When CaHfCu₂ (space group P4/mmm) is calculated with r2SCAN meta-GGA, the volume is 19.2 Å³/atom.
We ran r2SCAN meta-GGA on Y₃PtZn₃Ge₂ (space group P6̄2m) and found that its volume is 19.6 Å³/atom.
When NbPd₂Zn (space group P4/mmm) is calculated with r2SCAN meta-GGA, the volume is 15.0 Å³/atom.
When Zr2Ni3Al9 (space group C2/c) is calculated with r2SCAN meta-GGA, the volume is 14.9 Å³/atom.
When RbHgPuCl₆ (space group P3̄1c) is calculated with r2SCAN+U, the volume is 34.4 Å³/atom.
We ran r2SCAN+U on kröhnkite-type Na₂Mn(SO₄)₂·2H₂O and found that its volume is 10.4 Å³/atom. Measurements on it find a volume of 10.52 Å³/atom (diffraction).
We ran r2SCAN+rVV10 on Al₂S₃ (space group Cmc2₁) and found that its volume is 19.6 Å³/atom.
When Rb₂CeW₃O₁₂ (space group R3̄m) is calculated with r2SCAN meta-GGA, the volume is 16.4 Å³/atom.
When RbPt(PO₄)₂ (space group P3̄) is calculated with r2SCAN meta-GGA, the volume is 14.3 Å³/atom.
We ran r2SCAN meta-GGA on SrPdZn4 (space group Pmma) and found that its volume is 19.7 Å³/atom.
When C₉H₁₂N₄O₂S (space group C2/m) is calculated with r2SCAN+rVV10, the volume is 9.6 Å³/atom.
When bcc Cr is calculated with r2SCAN meta-GGA, the volume is 13.0 Å³/atom. When it is measured, the volume is 11.99 Å³/atom (diffraction).
We ran r2SCAN meta-GGA on Sc₄CoPd₂ (space group R3̄m) and found that its volume is 19.1 Å³/atom.
We ran r2SCAN meta-GGA on Pd₃Te (space group Fm3̄m) and found that its volume is 16.8 Å³/atom.
We ran r2SCAN+rVV10 on BaCu₂Sb₂Se₆ (space group P1̄) and found that its volume is 30.1 Å³/atom.
When Ba₂CuMgSb₂F₁₄ (space group P1̄) is calculated with r2SCAN+U, the volume is 15.2 Å³/atom.